DFT results

With r2SCAN+rVV10, we obtain for monoclinic ordered In0.625Ga0.375Sb (space group C2/m, no. 12) (remark: doubtful: it includes the strain energy of another functional's geometry) a formation energy of 0.00 eV/atom.
With HSE06, we obtain for K4CdAs2 (space group R-3m) a formation energy of -0.48 eV/atom.
With PBEsol, we obtain for CuZnP2O7 (space group C2/m) (remark: not the ground state) a formation energy of -1.85 eV/atom.
With PBEsol, we obtain for Ti2MoRh (space group Pm-3m) a formation energy of -0.53 eV/atom.
With r2SCAN, we obtain for PtNi2CuRu4 (space group P4mm) a formation energy of 0.22 eV/atom.
With r2SCAN, we obtain for orthorhombic hafnium iron germanide (Hf2FeGe) (space group Cmcm, no. 63) (remark: doubtful: it includes the strain energy of another functional's geometry) a formation energy of -0.43 eV/atom.
With r2SCAN+D4, we obtain for monoclinic C7H8P4Te (space group P21, no. 4) (remark: doubtful: it includes the strain energy of another functional's geometry) a formation energy of 0.13 eV/atom.
Calculations on tetragonal Ag-Pb compound Ag8Pb (space group I4/mmm, no. 139) with r2SCAN yield a formation energy of 0.04 eV/atom.
Calculations on rhombohedral ScHI2 (space group R3m, no. 160) with PBEsol (remark: doubtful: it includes the strain energy of another functional's geometry) yield a formation energy of -1.45 eV/atom.
Calculations on orthorhombic hafnium cobalt zirconium silicide (Hf3Co2Zr2Si5) (space group Pmm2, no. 25) with PBEsol yield a formation energy of -0.32 eV/atom.
With PBEsol, we obtain for orthorhombic Ag-Cu compound AgCu2 (space group Cmcm, no. 63) a formation energy of 0.09 eV/atom.
In the lab, LaBr3 (P63/m) shows a formation enthalpy of -907.3 kJ/mol (powder, 298.15 K, solution calorimetry in HCl). With LAK, we obtain for hexagonal lanthanum bromide (LaBr3) (space group P63/mmc, no. 194) (remark: doubtful: it includes the strain energy of another functional's geometry) a formation energy of -2.30 eV/atom.
With PBEsol, we obtain for Hf3FeCo2 (space group P4/mmm) a formation energy of -0.39 eV/atom.
With r2SCAN, we obtain for trigonal K6OSe2 (space group P-3m1, no. 164) a formation energy of -1.25 eV/atom.
With r2SCAN, we obtain for tetragonal ordered Nb0.75Ta0.25Ti (space group P4/mmm, no. 123) a formation energy of 0.11 eV/atom.
With mBEEF, we obtain for tetragonal Zn2SiTe4 (space group I-42m, no. 121) a formation energy of -0.32 eV/atom.
Calculations on CuAlS2 (space group R3m) with r2SCAN yield a formation energy of -0.86 eV/atom.
Calculations on Ca2Al3Ga5 (space group Amm2) with PBEsol yield a formation energy of -0.31 eV/atom.
With MACE-MPA-0 (machine-learned potential), we obtain for cubic calcium iridium oxide (Ca3IrO6) (space group Fm-3m, no. 225) a formation energy of -2.10 eV/atom.
With r2SCAN+rVV10, we obtain for rhombohedral cobalt platinum nickel silicide (Co2Pt5Ni3Si5) (space group R3m, no. 160) (remark: doubtful: it includes the strain energy of another functional's geometry) a formation energy of -0.15 eV/atom.
With TM, we obtain for monoclinic tantalum tungsten arsenide (Ta3WAs4) (space group Cc, no. 9) (remark: doubtful: it includes the strain energy of another functional's geometry) a formation energy of -0.44 eV/atom.
Experimentally, P4S3 (Pnma) has a formation enthalpy of -155 kJ/mol (298 K, relative to red phosphorus). With rev-vdW-DF2, we obtain for rhombohedral P4S3 (space group R-3m, no. 166) a formation energy of -0.04 eV/atom.
With PBEsol+SOC, we obtain for rhombohedral platinum aluminum silicide (Pt6Al8Si) (space group R-3, no. 148) a formation energy of -0.91 eV/atom.
With TM, we obtain for hexagonal In4SnC2S (space group P-6m2, no. 187) a formation energy of 0.40 eV/atom.
Calculations on kesterite Cu2HgSnSe4 with GAM yield a formation energy of -0.17 eV/atom.
With BEEF-vdW, we obtain for rhombohedral Rh-Ru compound Rh4Ru (space group R-3m, no. 166) (remark: doubtful: it includes the strain energy of another functional's geometry) a formation energy of 0.04 eV/atom.
Calculations on orthorhombic Ta3SiC (space group Cmcm, no. 63) with LDA (remark: doubtful: it includes the strain energy of another functional's geometry) yield a formation energy of -0.66 eV/atom.
With r2SCAN, we obtain for tetragonal zirconium iron carbide (ZrFeC2) (space group P4/nmm, no. 129) (remark: doubtful: a missing or small moment may come from starting with too little spin, or none) a formation energy of -0.32 eV/atom.
Calculations on tetragonal Ag-Cu-Sn compound AgCuSn (space group I4/mmm, no. 139) with MS-PBEl yield a formation energy of 0.01 eV/atom.
Calculations on Rb2Ag2HfSe4 (space group C222) with HSE06 (remark: doubtful: it includes the strain energy of another functional's geometry) yield a formation energy of -1.12 eV/atom.
With r2SCAN, we obtain for monoclinic K4Sn4As2SbP (space group Cm, no. 8) a formation energy of -0.46 eV/atom.
With PET-OMat-S (machine-learned potential), we obtain for monoclinic Ir-Ni-Cu compound IrNiCu5 (space group Cm, no. 8) a formation energy of 0.07 eV/atom.